First-principles data

crystal & space group & measured & functional & bulk modulus B$_{0}$ [GPa] \\
\hline
Cs$_{2}$TeSe$_{2}$ & #36 & - & MACE-MPA-0 (machine-learned potential) & 11 \\
Fe-Ni compound Fe$_{4}$Ni$_{3}$ & #12 & - & EAM (force field) & 199 \\
TaP & I41md & bulk modulus = 225 GPa (synchrotron XRD in a diamond anvil cell) & PBE & 205 \\
rocksalt InN & #225 & bulk modulus = 163 GPa (rock-salt, high-pressure phase, zero-pressure value, energy-dispersive XRD) & PET-OMAD-S (machine-learned potential) & 172 \\
Co-Ag-Cu compound CoAgCu$_{2}$ & #187 & - & MACE-MPA-0 (machine-learned potential) & 117 \\
Ni-Cu-Al compound NiCuAl$_{3}$ & #156 & - & PET-OMat-S (machine-learned potential) & 120 \\
Nb$_{2}$Cr$_{2}$CN & #99 & - & PBEsol & 299 \\
InAlO$_{3}$ (indium aluminum oxide) & #155 & - & PBE & 186 \\
ordered HfSn$_{0.25}$Ge$_{0.25}$Si$_{0.5}$O$_{4}$ & #115 & - & SevenNet-l3i5 (machine-learned potential) & 201 \\
Al3GaTeSe3 & Cm & - & PBE+D3(BJ) & 29 \\
In2BrI & Amm2 & - & LDA & 25 \\
CsKSnCl$_{6}$ (cesium potassium tin chloride) & #216 & - & PBEsol & 12 \\
Y$_{3}$In$_{2}$Al$_{3}$N$_{8}$ (yttrium indium aluminum nitride) & #8 & - & PET-OMAD-S (machine-learned potential) & 162 \\
Zr$_{3}$WO$_{8}$ (zirconium tungsten oxide) & #1 & - & PET-OMat-S (machine-learned potential) & 198 \\
ordered CuGa$_{0.5}$Al$_{0.5}$O$_{2}$ & #187 & - & MACE-MPA-0 (machine-learned potential) & 151 \\
Ga$_{3}$Te$_{4}$ (gallium telluride) & #227 & - & PET-MAD-S 1.6 (machine-learned potential) & 46 \\